Computed values

We ran MACE-MPA-0 (machine-learned potential) on BaNiO3-type BaZrSe3 and found that its lowest optical phonon at the zone centre (negative if imaginary) is -46.26 cm⁻¹.
When InWAs3 [R-3c, #167] is calculated with PET-MAD-S 1.6 (machine-learned potential) (remark: without LO-TO splitting), the highest zone-center phonon is 282 cm-1.
When RuNiAl4 [I4/mmm, #139] ((001)-plane biaxial strain: -1.5%, cell clamped out of plane) is calculated with DFT (PBEsol), the density of states within about 0.2 eV of the Fermi level is 0.454 states/eV per atom, the energy relative to the unstrained cell is 6.932 meV/atom and the mean in-plane stress, positive in tension is -4.755 GPa.
When a two-dimensional (2D) nanosheet of MoW3S2Se6 (under an in-plane biaxial strain of -1%) is calculated with DFT (PBE), the hole mass (harmonic mean over directions) is 0.511 m_e.
When a sheet of NbMoSe4 (+0.75% biaxial strain in its plane) is calculated with revPBE, the work function is 5.42 eV.
When Ti2HfCN2 [P3m1] (+1% biaxial strain in the (0001) plane) is calculated with vdW-DF2, the volume is 11.4 Å³/atom.
When rock-salt SiC [Fm-3m] is calculated with PW91, the volume is 8.5 Å³/atom. Experiment gives SiC (R3m) a volume of 10.33 Å³/atom (diffraction).
When Ge3P4 [P63/m] is calculated with DFT (PBE), the volume is 24.1 Å³/atom.
We ran PET-OMAD-S (machine-learned potential) on NbCoPb [F-43m, #216] ((110)-plane biaxial strain: +3%) and found that its energy relative to the unstrained cell is 20.16 meV/atom and its mean in-plane stress, positive in tension is 5.804 GPa.
We ran DFT (PBEsol) on CoZnTe2 [P-4m2] (+3% biaxial strain in the (001) plane, other dimensions held) and found that its mean distance to the nearest neighbour is 2.571 Å, its shortest distance from Zn to its first shell of neighbours is 2.662 Å and its longest distance from Zn to its first shell of neighbours is 2.662 Å.
We ran DFT (PBE) on Ag2CuSn [P3m1] and found that its volume is 18.7 Å³/atom.
We ran DFT (LDA) on SnO2 [P42/nmc] and found that its volume is 11.1 Å³/atom. In experiments on SnO2 (P42/mnm), the volume is 11.92 Å³/atom (diffraction).